Computed values

[DFT-r2SCAN] GaTa2C MAX phase, fluorine interstitial defect: interstitial fluorine binding energy = 2.20 eV, volume occupied by a single inserted F atom = 7.6 Å^3, net cell magnetic moment change ΔM for one added F atom = 0.00 Bohr magnetons
[DFT-r2SCAN] (1 1 0) CsCl-type IrSc surface (remark: on (110), O next to Sc, H to Ir and Sc): energy barrier for H2O dissociation from the molecularly adsorbed state (r²SCAN) = 0.22 eV, energy of the H2O dissociation transition state with the r2SCAN functional = -0.659 eV
[DFT-r2SCAN] Sr2Ni9Sb (strontium nickel antimonide) (space group #65), (0 0 1) slab: surface energy σ = 1.38 J/m2
[an estimate of Ce³⁺'s light (r2SCAN+U ΔSCF and a learned potential's force constants)] alpha-gadolinium metaborate: estimated ΔE_Stokes(Ce³⁺) = 0.36 eV, estimated FWHM of each of the two Ce³⁺ emission bands at 300 K = 246 meV
[DFT-r2SCAN] Zr3SnO8 (zirconium tin oxide) (space group #1): percentage of total facet area from the dominant form in the equilibrium morphology = 23 %, degree of flatness of the equilibrium particle shape = 1.17
[r2SCAN+rVV10] AgZn6InTe8 (space group P-42m), neutral Ag vacancy: total magnetic moment difference (cell with one vacancy minus perfect cell) = 0.00 Bohr magnetons
[r2SCAN+rVV10] Cd2Mg2TeSe3 (space group #5), copper interstitial defect: volume occupied by a single inserted Cu atom = 13.5 Å^3, net cell magnetic moment change ΔM for one added Cu atom = 0.00 Bohr magnetons
[DFT-r2SCAN] YMgRhIn3 intermetallic (space group #51): V/N = 21.6 A^3/atom
[DFT-r2SCAN] barium orthovanadate (space group #166): V/N = 15.9 A^3/atom [expt.: volume 15.70 Å³/atom (diffraction)]
[r2SCAN+rVV10] strontium peroxide (space group #15): Wulff-averaged surface energy = 0.718 J/m2, percentage of total facet area from the dominant form in the equilibrium morphology = 58 %, degree of flatness of the equilibrium particle shape = 1.29, elongation ratio of the Wulff shape = 1, Wulff crystal sphericity = 0.82, 5 nm particle formation energy = -2.062 eV atom⁻¹
[r2SCAN+rVV10] Y2RhGa3 intermetallic (space group #8): ρ_calc = 6.97 g cm⁻³, formation energy with respect to competing phases = 39 meV per atom, E_coh per atom = 4.77 eV atom⁻¹, Fermi-level density of states = 0.57 per eV per atom
[rev-vdW-DF2] thallium(I) selenide (space group #164): V/N = 32.7 A^3/atom